First-principles data

We ran r2SCAN meta-GGA on trigonal BaSr₂Ti₃O₉ [P3̄m1] and found that its ΔE_f is -3.5 eV per atom. When tetragonal Ag₄Ga [I4̄2m] is calculated with DFT (PBEsol), the mean density of states in a window of roughly ±0.2 eV centred on E_F is 0.416 states/eV per atom. We ran evGW@r2SCAN on Ti3PtS8 [R-3m] and found that its calculated E_g^dir is 1.145 eV. We ran rVV10 on triclinic C₁₈H₁₀Cl₂ [P1̄] (pressurized to 3 GPa) and found that its V/N is 9 Å3/atom. Measurements on C18H10Cl2 (P-1) at ambient pressure find a volume of 10.80 Å³/atom (293 K, diffraction). When monoclinic Ge₂BiSbSe₆ [Cm] is calculated with PET-MAD-S 1.6 (machine-learned potential), the K_0 is 40 GPa. When orthorhombic InAl₅SbAs₅ [Pmm2] is calculated with HSE06 hybrid DFT, the V/N is 25 Å3/atom. We ran r2SCAN meta-GGA on L11 PtCu [R3̄m] and found that its mean density of states in a window of roughly ±0.2 eV centred on E_F is 0.389 states/eV per atom, its average electron speed at the Fermi level is 7.999 10⁵ m/s, its modulus of rigidity (Hill average) is 84.27 GPa, its polycrystalline Young's modulus (Hill) is 224.1 GPa, its elastic stiffness constant C11 is 382.9 GPa and its elastic stiffness constant C12 is 153.0 GPa. We ran BEEF-vdW on tetragonal Pt₅CuP [P4/mmm] (+2.4% axial strain along [100] at fixed cross-section) and found that its mean density of states in a window of roughly ±0.2 eV centred on E_F is 0.848 states/eV per atom, its energy relative to the unstrained structure is 6.568 meV/atom and its σ (uniaxial, tension positive) is 5.718 GPa. We ran r2SCAN meta-GGA on Sn3Bi2Se3Te3 [C2/m] (+3% biaxial strain in the (010) plane) and found that its V/N is 33 Å3/atom. We ran PBEsol+D3 on trigonal Na₃Cl₂Br [P3̄m1] and found that its V/N is 23 Å3/atom. When monoclinic Re₃S₃Se₂Te [Cm] is calculated with r2SCAN+D3(BJ), the V/N is 20 Å3/atom. We ran DFT (PBEsol) on Zr5C4O [Immm] and found that its min. optical phonon freq. at Γ (imag. as negative) is 140.5 1/cm.